Computed values

- NaCuSe in P4/nmm, no. 129: PBEsol cell parameter a 4.028 Å, unit-cell edge length c 6.810 Å, mass per unit volume 4.975 g cm⁻³, nearest-neighbor distance averaged over all atoms 2.661 Å [observed: a = 4.1, c = 6.82 Å (diffraction)]
- MnO2 in Pnnm, no. 58: rev-vdW-DF2 electronic DOS in a window of about ±0.2 eV centered on the Fermi energy 0.215 states/eV per atom, largest atomic spin magnetic moment 2.434 μ_B [observed: MnO2 (P42/mnm): ordered moment = 2.34 μB (for Mn)]
- FeNi2Sn3 in Cmmm, no. 65: PBE volume 17.7 A^3/atom
- RuNi in P4/mmm, no. 123: BLYP electronic DOS in a window of about ±0.2 eV centered on the Fermi energy 1.327 states/eV per atom, mean Fermi speed 3.874 10⁵ m/s
- BaSrZrTiO6 in Pmm2, +4.5% biaxial strain in the (001) plane, other dimensions held: r2SCAN (remark: doubtful) electron effective mass 0.92 m_e
- MgCdZnO3 in P3m1, no. 156, -1% (11-20) biaxial strain: SevenNet-0 (machine-learned potential) volume 11.0 A^3/atom
- MgIn2SnO6 in P-6m2, no. 187: PBE formation energy from the elements -1.66 eV per atom
- MgZn4S3Se2 in R3m, no. 160, -0.8% (0001) biaxial strain: PBEsol direction-averaged hole mass m_h (harmonic mean) 0.356 m_e, elastic strain energy 1.266 meV/atom, mean in-plane stress σ_∥ (positive = tensile) -1.080 GPa
- Zr2TaTiSi4 in Pm: PBEsol cell parameter a 5.139 Å, b-axis lattice constant 3.721 Å, unit-cell edge length c 6.691 Å, mass per unit volume 6.796 g cm⁻³, nearest-neighbor distance averaged over all atoms 2.528 Å, β (conventional cell) 90.05 degrees
- LiF: RPBE formation energy from the elements -2.86 eV per atom [observed: formation enthalpy = -612 kJ/mol (standard enthalpy)]
- YSc2Al2N5 in R3m, no. 160: PBE volume 10.9 A^3/atom
- cubic BaZrO3, +0.75% shear deformation between [001] and [110]: PBE (remark: doubtful) direction-averaged hole mass m_h (harmonic mean) 1.230 m_e
- ordered PbGe0.5Sn0.5 in P3m1, no. 156: PBE volume 35.0 A^3/atom
- ReIrCu2N6 in R-3, at 4 GPa: PBEsol volume 9.9 A^3/atom
- Heusler MnRu2Si in Fm-3m: PBE electronic DOS in a window of about ±0.2 eV centered on the Fermi energy 0.594 states/eV per atom, mean Fermi speed 2.935 10⁵ m/s, spin polarization near the Fermi level 95.23 %, largest atomic spin magnetic moment 2.891 μ_B
- HgSe in P3_221, no. 154: PBE mass per unit volume 7.735 g cm⁻³, nearest-neighbor distance averaged over all atoms 2.518 Å, cell parameter a 4.567 Å, unit-cell edge length c 9.968 Å, average Se-site bond length (2 nearest neighbors) 2.518 Å [observed: HgSe (sphalerite, F-43m): density = 8.25 g/cm³]
- ScAl2Sb3 in P-6m2, no. 187: PBE (remark: doubtful: it includes the strain energy of another functional's geometry) formation energy from the elements -0.22 eV per atom
- ZrSi2N4 in Cc, no. 9: HSE06@PBE calculated E_g 3.08 eV
- Hf2TiVO8 in P2, no. 3: WC (remark: doubtful: it includes the strain energy of another functional's geometry) formation energy from the elements -3.11 eV per atom
- spinel CoRh2O4: PBEsol+U magnetization M 0.00 μ_B/atom
- Sr2ZrSnO6 in I4/m, no. 87: r2SCAN electron effective mass 0.53 m_e
- HfWC2 in P4/mmm, no. 123, lattice fixed to that of HfTiC2: PBE Θ_D (elastic) 545.3 K
- ordered Ta0.5Nb0.5N in P-6m2, no. 187: r2SCAN volume 11.0 A^3/atom
- NaLiNbO2 in P3m1, no. 156: WC calculated E_g 0.00 eV